{"compound": "Sn4Se3S", "space_group": "R3m", "system": "(10-11) surface", "method": "r2SCAN", "surface energy [J/m2]": 0.0}
{"compound": "monoclinic calcium nitride (Ca₃N₂)", "space_group": "C2/m", "method": "r²SCAN+rVV10", "volume [Å³/atom]": 17}
{"compound": "trigonal FeI₆Zr", "space_group": "P3̄1c", "method": "r²SCAN+rVV10", "density [g/cm³]": 5.14, "energy above competing phases [meV/atom]": 12, "cohesive energy [eV/atom]": 3.23}
{"compound": "tetragonal Hf₃Sn₂(100) surface", "space_group": "P4/mbm", "method": "r2SCAN", "work function [eV]": 3.9}
{"compound": "bixbyite indium oxide", "space_group": "Ia3̄", "method": "evGW0 from r²SCAN", "least direct gap by evGW0 [eV]": 3.05, "measured": "band gap 2.8 eV (cubic, direct)"}
{"compound": "triclinic C₄HfZr₄", "space_group": "P1̄", "method": "r2SCAN", "formation energy [eV/atom]": -1.0}
{"compound": "tetragonal Ag₄PbPd₅Ti₂", "space_group": "P4/mmm", "method": "r2SCAN", "shear modulus [GPa]": 40, "Young's modulus [GPa]": 108}
{"compound": "orthorhombic BFeSi(130) surface", "space_group": "Cmcm", "method": "r2SCAN", "work function [eV]": 5.0}
{"compound": "monoclinic CGa₃N₃Si", "space_group": "Pm", "system": "V_Ga⁰, at the Ga-rich extreme", "method": "r2SCAN", "formation energy [eV]": 6.6}
{"compound": "cubic F₄₈S₇W", "space_group": "Im3̄m", "method": "HSE06", "calculated band gap [eV]": 6.8}
{"compound": "tetragonal In₂Se₂Te", "space_group": "I4₁md", "method": "HSEsol", "formation energy [eV/atom]": -0.6}
{"compound": "CaPd", "space_group": "Pm-3m", "system": "interstitial H", "method": "BEEF-vdW", "binding energy of one added H atom [eV]": 0.21, "volume that one added H atom takes up [Å³]": 0.4, "change of the cell's net moment with one H atom added [μB]": 0.00}
{"compound": "β-NaFeO2-type lithium thioindate", "method": "r2SCAN", "formation energy [eV/atom]": -1.1}
{"compound": "orthorhombic InTh₂Zn₂(130) surface", "space_group": "Cmmm", "method": "r2SCAN", "work function [eV]": 4.1}
{"compound": "rhombohedral KTe₂Y", "space_group": "R3̄m", "method": "r²SCAN+rVV10", "formation energy [eV/atom]": -1.7}
{"compound": "monoclinic PZT 75/25 (Pb₄Zr₃TiO₁₂)", "space_group": "Pm", "method": "r2SCAN", "magnetic moment [μB/atom]": 0.0}
{"compound": "monoclinic Ge₂NiZr₂", "space_group": "C2/m", "method": "LDA", "volume [Å³/atom]": 16}
{"compound": "Li2CdSnS4", "space_group": "Pmn21", "method": "r2SCAN", "formation energy [eV/atom]": -1.0}
{"compound": "CaSi2B2O8", "space_group": "Pnma", "method": "r2SCAN", "density [g/cm³]": 2.99, "energy above competing phases [meV/atom]": -13, "cohesive energy [eV/atom]": 6.57, "measured": "density 3 g/cm³ (danburite, single crystal)"}
{"compound": "cubic Ag₃GeTe₄", "space_group": "Pm3̄m", "method": "r²SCAN+rVV10", "shear modulus [GPa]": 26, "Young's modulus [GPa]": 70}
{"compound": "half-Heusler RhSnTi(210) surface", "method": "r2SCAN", "surface energy [J/m2]": 1.4}
{"compound": "tetragonal bismuth oxyselenide (Bi₂O₂Se)", "space_group": "I4/mmm", "method": "r2SCAN", "density-of-states mass of the electrons [mₑ]": 0.21, "density-of-states mass of the holes [mₑ]": 3.67, "electrons' least distance to the next band, among the states near their edge [eV]": 3.59, "electron mass in the lightest direction [mₑ]": 0.15, "electron mass in the heaviest direction [mₑ]": 0.42, "distance from the electrons' edge to the other spin's [eV]": 0.00, "measured": "electron mass 0.14 m_e (body-centred tetragonal, single crystal, in the basal plane, 10 K, ARPES)"}
{"compound": "Cs2Mo3O10", "space_group": "C2/c", "method": "r2SCAN", "magnetic moment [μB/atom]": 0.0}
{"compound": "CuMnCl3", "space_group": "R-3", "method": "r²SCAN+U+rVV10", "magnetic moment [μB/atom]": 0.0}